Simulation summary

RPBE predicts that TiRh3 [Pm-3m] has a lowest optical phonon at the zone centre (negative if imaginary) of 154.2 cm⁻¹.
DFT-LDA gives Ag7Cd [Cmmm] (biaxial ε∥ = -1%, (010) plane) a density of states within about 0.2 eV of the Fermi level of 0.259 states/eV per atom and a mean in-plane stress, positive in tension of -1.314 GPa.
DFT (PBE) gives PbTi2NbO6 [R32] a volume of 12 Å³/atom.
SevenNet-0 (machine-learned potential) gives Mn3ZnF8 [P-42m] ([001] axis strained uniaxially by -2.4%) a volume of 12 Å³/atom.
DFT (PBE) predicts that a sheet of GaSe has a lattice constant a of 3.813 Å, a mean distance to the nearest neighbour of 2.482 Å and a height between the outermost atoms of 4.821 Å.
PET-OMAD-S+D3(BJ) (machine-learned potential) gives In3P2Sb [P3m1] an elastic constant C44 of 23.22 GPa, a Poisson's ratio (Hill average) of 0.317, a Vickers hardness (empirical estimate) of 3.748 GPa, a longitudinal speed of sound in a polycrystal of 4.161 km/s, a transverse speed of sound in a polycrystal of 2.154 km/s and an elastic Debye temperature of 238.3 K.
DFT (PBE) gives TiNb2N3 [I4/mmm] (+2% uniaxial strain along [110]) a mean transverse strain of -0.309 %.
DFT (PBEsol) gives LaRhSn [P-62m] a formation energy of -0.9 eV/atom.
DFT (PBEsol) gives YCuOS [Pmm2] a longest distance from Cu to its first shell of neighbours of 2.320 Å.
r2SCAN+rVV10 gives beta-HgS (at the lattice parameters of CdS) a shear modulus (Hill average) of 11.45 GPa, a Young's modulus (Hill average) of 32.56 GPa, an elastic constant C11 of 76.74 GPa, an elastic constant C12 of 65.18 GPa, an elastic constant C44 of 18.06 GPa and a Poisson's ratio (Hill average) of 0.421. In experiments on unstrained HgS (β, F-43m), the C11 is 81.3 GPa (300 K), the C12 is 62.2 GPa (300 K) and the C44 is 26.4 GPa (300 K).
r2SCAN meta-GGA predicts that MnTe [Cmcm] (remark: doubtful: it relaxed to a cell whose proportions differ from the given one's by over 8%) has a volume of 25 Å³/atom. Experiment gives MnTe (P63/mmc) a volume of 25.08 Å³/atom (diffraction).
DFT (PBE) gives ordered Sn0.2Si0.8C [I-4m2] (+1.8% shear, axes [100] and [001]) (remark: doubtful) a static dielectric constant of 11.